DFT (PBEsol) run on HfO8Sn3 (P-4m2) finished: calculated energy band gap = 1.11 eV
PBE+D3(BJ) run on NbS4W (P-6m2), (0001) plane strained biaxially by -0.5% finished: calculated energy band gap = 0.00 eV
DFT (PBEsol) run on B3AlN2Sb2 (Pmm2) finished: calculated energy band gap = 0.00 eV
DFT (PBE) run on BN2Sc (P3m1) finished: calculated energy band gap = 2.00 eV
DFT (LDA) run on HfTa (P4/mmm), in the NbTa lattice finished: calculated energy band gap = 0.00 eV
LAK run on Au2In6Sn (P-3m1), ordered P3m1 structure with 17% unlike-atom pairs finished: calculated energy band gap = 0.00 eV
PBEsol+U run on Ba2Hf3O9Sr (P4/mmm) finished: calculated energy band gap = 3.46 eV
HSE06@PBE run on ordered MoS0.75Se0.5Te0.75 (Pm), (001) plane strained biaxially by +1% finished: calculated energy band gap = 0.91 eV
HSE06@PBE run on alpha-N4Si3 (P31c), under uniaxial strain of +2.4% in the [0001] direction, other dimensions fixed finished: calculated energy band gap = 6.17 eV; vs experimental value: unstrained N4Si3 (P31c): optical gap = 5.6 eV (powder, diffuse reflectance edge)
rev-vdW-DF2 run on CSiSnZr (R3m), in the PbSiCSn lattice finished: calculated energy band gap = 0.00 eV
revPBE run on Cr3Si-type HgZr3 finished: calculated energy band gap = 0.00 eV
rev-vdW-DF2 run on ordered In0.25Ga0.75S (P3m1), in the InGa3Se4 lattice finished: calculated energy band gap = 0.51 eV
PBE0@PBE run on Rb2GeSe3 (C2/m), +3% biaxial strain in the (001) plane finished: calculated energy band gap = 3.22 eV
DFT (r2SCAN) run on AlSbZn6 (R-3m) finished: calculated energy band gap = 0.00 eV
DFT (r2SCAN) run on zinc-blende AlAs (F-43m), +1.6% biaxial strain in the (110) plane finished: calculated energy band gap = 1.69 eV; vs experimental value: unstrained AlAs (zincblende, F-43m): band gap = 2.15 eV (298 K)
DFT (PBEsol) run on CuPt-ordered In0.5Ga0.5Sb, +2% biaxial strain parallel to (0001), zero out-of-plane strain finished: calculated energy band gap = 0.00 eV; vs experimental value: unstrained In0.5Ga0.5Sb (alloy, F-43m): band gap = 0.34 eV
hybrid DFT (HSE06) run on ordered BiSbSe1.5S0.5Te (Cm) finished: calculated energy band gap = 0.84 eV
DFT (LDA) run on BiSb3Te6 (R3m), (0001) plane strained biaxially by -1% finished: calculated energy band gap = 0.00 eV; vs experimental value: unstrained BiSb3Te6 (alloy, R-3m): band gap = 0.17 eV (FTIR absorption edge)
DFT (PBEsol) run on InN3Sc2 (P-3m1), (0001) plane strained biaxially by +2.4% finished: calculated energy band gap = 1.04 eV
PBE0 run on zinc blende PbSe finished: calculated energy band gap = 1.79 eV; vs experimental value: PbSe (phase not stated): band gap = 0.27 eV (300 K, direct, at L point)
LAK run on InGaSe2, sheet, +2.25% biaxial strain in its plane finished: calculated energy band gap = 1.42 eV
PBE0 run on Ga3AlO6 (R3) finished: calculated energy band gap = 5.51 eV; vs experimental value: Al0.5Ga1.5O3 (alloy, monoclinic beta, C2/m): band gap = 5.15 eV (film, XPS energy loss onset)
HSE06@PBE run on ordered In0.5Al0.5P (Cm) finished: calculated energy band gap = 2.34 eV; vs experimental value: In0.5Al0.5P (alloy, F-43m): smallest direct gap = 2.69 eV (film, 5 K)
revPBE run on ordered Sn0.25Ge0.75Te (Cmmm) finished: calculated energy band gap = 0.00 eV